Simulation summary

Crystal	Space group	Case	Method	Result	experiment
V2TiSiC4	No. 156	uniaxially strained by +1.5% along [0001]	MACE-MPA-0 (machine-learned potential)	lowest optical phonon at the zone centre (negative if imaginary) 92.49 cm⁻¹	-
WRh2Al	No. 139	-	DFT (r2SCAN)	resistivity times mean free path, ρλ (in the basal plane) 8.155 10⁻¹⁶ Ω m²; resistivity times mean free path, ρλ (along c) 10.92 10⁻¹⁶ Ω m²	-
TaNi2Ga	P4/mmm	on the lattice of VNi2Ga	DFT (r2SCAN)	resistivity from phonons at 300 K (in the basal plane) 9.713 μΩ cm; resistivity from phonons at 300 K (along c) 12.12 μΩ cm; electron-phonon coupling constant λ 0.395; electrons' mean free path at 300 K 8.062 nm	-
AuIn2	No. 225	uniaxially strained by +1.6% along [111]	PET-OMAD-S (machine-learned potential)	volume 23.4 Å³ per atom	unstrained AuIn2 (Fm-3m): volume 22.91 Å³/atom (diffraction)
Ba2Mg2O2SeTe	No. 156	-	DFT (PBEsol)	lowest optical phonon at the zone centre (negative if imaginary) 47.90 cm⁻¹; mean electronic relative permittivity 4.774; long-wavelength refractive index (mean over directions) 2.185; birefringence (extraordinary less ordinary index) -0.140	-
Al4SnSiTe2	No. 82	-	hybrid DFT (HSE06)	calculated band gap 1.52 eV	-
ScAl3C3	No. 194	-	DFT (r2SCAN)	calculated smallest direct gap 1.704 eV	-
CaMgSe2	No. 123	-	hybrid DFT (HSE06)	calculated smallest direct gap 2.275 eV	-